Simulation summary

1. CaC4O4 in I41/amd, +1.6% uniaxial strain along [100]: HSE06 hybrid DFT volume 14 Å³ per atom
2. Ni4BSi in P4/mmm: r2SCAN meta-GGA formation energy -0.3 eV per atom
3. GeSi12C in R3m: MACE-MPA-0 (machine-learned potential) bulk modulus 88 GPa
4. LuZrSi2 in Amm2: PET-OMat-S (machine-learned potential) lowest optical phonon at the zone centre (negative if imaginary) 130.8 cm⁻¹
5. KRb2Ag3BiSb in R3m: r2SCAN meta-GGA volume 34 Å³ per atom
6. SrLa2Se2F4 in I4/mmm: OFR2 formation energy -3.4 eV per atom
7. ScAu2O4 in I41/a: v2-sregTM calculated band gap 0.0 eV
8. MnIrZn4 in Immm: MACE-MPA-0 (machine-learned potential) (remark: not the ground state) shear modulus (Hill average) 63.23 GPa, Young's modulus (Hill average) 165.2 GPa, Poisson's ratio (Hill average) 0.306, longitudinal speed of sound in a polycrystal 4.745 km/s, transverse speed of sound in a polycrystal 2.506 km/s, elastic Debye temperature 346.2 K
9. CuIn2AsSe2 in I-4m2: r2SCAN-L volume 26 Å³ per atom
10. Ba2MnTeO6 in P4/mmm: HSE06 hybrid DFT density of states within about 0.2 eV of the Fermi level 0.088 states/eV per atom, spin polarisation near the Fermi level 41.73 %, largest spin moment on one atom 3.874 μB [measured: Ba2MnTeO6 (Fm-3m): ordered moment 4.34 μB (for Mn, 2.1 K, neutron powder diffraction)]
11. CsAg3F6 in Cmmm: GGA-PBEsol formation energy -1.4 eV per atom
12. MgNbCo4Ga2 in P4/mmm: MACE-MPA-0 (machine-learned potential) (remark: without LO-TO splitting) highest zone-center phonon frequency 312 cm⁻¹
13. Pb3Ag2Zn2P4 in P-3m1: TPSS density of states within about 0.4 eV of the Fermi level 0.174 states/eV per atom
14. NbC in P-6m2: r2SCAN meta-GGA density 7.508 g/cm³, mean distance to the nearest neighbour 2.274 Å, lattice constant a 3.059 Å, lattice constant c 2.864 Å, shortest distance from Nb to another atom 2.274 Å [measured: NbC (face-centred cubic, Fm-3m): density 7.8 g/cm³]
15. AgMnI4 in C2: HSE06 hybrid DFT (remark: not the ground state) net magnetic moment 0.0 μB per atom
16. Pt3PdTe8 in R-3m: PBEsol+DMFT calculated band gap 0.0 eV